We ran DFT (LDA) on Co2Li3NiO6 (C2/m) (-0.8% biaxial strain parallel to (001)) and found that its theoretical band gap Eg is 0.0 eV.

We ran HSE06@PBE on wurtzite AlAs and found that its theoretical band gap Eg is 2.4 eV. When AlAs (F-43m) is measured, the band gap is 2.2 eV (0 K).

We ran DFT-r2SCAN on Na3SSe5Y3 (Cm) (P = 2 GPa) and found that its theoretical band gap Eg is 2.2 eV.

When cubic ScPb2TaO6 (Fm-3m) is calculated with DFT-r2SCAN, the theoretical band gap Eg is 3.1 eV.

When Ga2SbAs (P-4m2) (+3.38% shear strain between [100] and [001]) is calculated with HSE06@PBE, the theoretical band gap Eg is 0.7 eV. When unstrained GaAs0.5Sb0.5 (alloy, F-43m) is measured, the band gap is 0.81 eV.

We ran HSEsol on CuInS2 (P3m1) (using the ScCuS2 cell parameters) and found that its theoretical band gap Eg is 1.3 eV. When unstrained CuInS2 (chalcopyrite) is measured, the band gap is 1.5 eV (direct, rounded value).

When NaCl-type INa is calculated with PBEsol0, the theoretical band gap Eg is 5.3 eV. As measured, INa (Fm-3m) has a band gap of 5.9 eV (at an uncertain temperature).

When LaO12Sb5 (R-3m) is calculated with HSE06@PBE, the theoretical band gap Eg is 4.5 eV.

When As2Ga3P (P3m1) is calculated with DFT-r2SCAN, the theoretical band gap Eg is 1.3 eV.

When Ir2NiCu (P-6m2) (on the lattice of Co2NiCu) is calculated with LDA (VWN), the theoretical band gap Eg is 0.0 eV.

We ran AM05 on B2GaN4Sc (Amm2) (under uniaxial strain of -0.5% in the [010] direction) and found that its theoretical band gap Eg is 1.9 eV.

When AlGa2LuO6 (R3) (using the ScGa2AlO6 cell parameters) is calculated with DFT-PBEsol, the theoretical band gap Eg is 3.6 eV.